DFT results

Ga2MoO5 (space group P21/c)
functional: r2SCAN
average volume per atom: 10.1 A^3/atom

AsSb3Y4 (space group #221)
functional: r²SCAN+rVV10
average volume per atom: 28.3 A^3/atom

intermetallic Mn4Fe5 (space group #11)
functional: r2SCAN
average volume per atom: 12.7 A^3/atom

scandium titanium oxide Sc2Ti2O7 (space group #12)
functional: r2SCAN
average volume per atom: 13.1 A^3/atom

Al4Bi2O10 (space group #55)
functional: r²SCAN+rVV10
average volume per atom: 11.2 A^3/atom

copper ruthenium sulfide Cu2RuS3 (space group #7)
functional: r²SCAN+rVV10
average volume per atom: 14.6 A^3/atom

HgZnAs4 (space group Pc)
functional: r²SCAN+rVV10
average volume per atom: 24.8 A^3/atom

intermetallic Co5Ni6Al (space group #47)
functional: r2SCAN
average volume per atom: 10.8 A^3/atom

Sr3(BO3)2 (space group R-3c)
functional: r²SCAN+rVV10
average volume per atom: 13.2 A^3/atom
experiment: volume 13.48 Å³/atom (diffraction)

cobalt indium phosphide Co3In2P4 (space group #6)
functional: r²SCAN+rVV10
average volume per atom: 15.2 A^3/atom

lutetium manganese silicide LuMn4Si3 (space group #63)
functional: r2SCAN
average volume per atom: 13.9 A^3/atom

titanium manganese hydride Ti3Mn2H2 (space group #139)
functional: PBEsol
average volume per atom: 10.3 A^3/atom